Computed values

Cu2ZnI4 [I-42m] (+1% uniaxial strain parallel to [100]) was studied in evGW@r2SCAN, where its computed bandgap energy equals 3.5 eV. As measured, Cu2ZnI4 (I-42m) has a band gap of 3.1 eV (film, optical absorption).
Within rev-vdW-DF2, TiWSi4 [F222] is found to have a formation energy from the elements of -0.3 eV atom⁻¹.
rock-salt ZnO [Fm-3m] (-1.5% uniaxial strain along [111]) was studied in HISS, where its computed bandgap energy equals 3.8 eV. When unstrained ZnO (wurtzite, P63mc) is measured, the band gap is 3.37 eV.
Within r2SCAN, B4AlPSb4 [R3m] (remark: without LO-TO splitting) is found to have a maximum zone-center phonon frequency (no LO-TO splitting) of 717 1/cm.